Computed values

Formula & Symmetry & Case & measured & Functional & Mean atomic volume [Å^3/atom] \\
\hline
ZrTi2N3 & C2/m & - & - & r²SCAN & 10.5 \\
CdAuSb & P4/nmm & - & - & LDA & 23.8 \\
KTlBr2 & No. 164 & - & - & GGA-PBEsol & 35.4 \\
CuMoP2S6 & No. 5 & - & - & LDA & 18.1 \\
SnGe3O8 & P2 & -2% uniaxial strain along [001] & - & optB88-vdW & 10.2 \\
GaAlP2 & No. 156 & at 1 GPa & - & GFN1-xTB (tight binding) & 21.6 \\
La2GaAlO6 & No. 127 & - & - & GGA-PBEsol & 11.2 \\
ScPb2SbO6 & No. 123 & +3.6% biaxial strain in the (100) plane & - & MACE-MPA-0 (machine-learned potential) & 14.5 \\
α-NaFeO2-type LISe & No. 166 & - & - & GGA-PBE & 22.1 \\
NbMoS4 & P-3m1 & +0.8% biaxial strain in the (0001) plane & - & PBE+D3(BJ) & 18.2 \\
FeSi-type RuSi & P213 & - & - & AM05 & 12.8 \\
pyrite-type platinum diantimonide & - & - & volume 22.28 Å³/atom (diffraction) & GGA-PBEsol & 22.4 \\
α-caesium lead iodide & - & - & CsPbI3 (Pnma): volume 44.39 Å³/atom (293 K, diffraction) & RPBE & 56.4 \\
Au3AsSe3 & R3c & - & - & r²SCAN & 24.3 \\
fluorite-type Al2Cu & - & +1% biaxial strain in the (111) plane & unstrained Al2Cu (I4/mcm): volume 14.96 Å³/atom (diffraction) & EAM (force field) & 15.3 \\
SnGe7 & Pmm2 & - & - & GFN1-xTB (tight binding) & 25.2 \\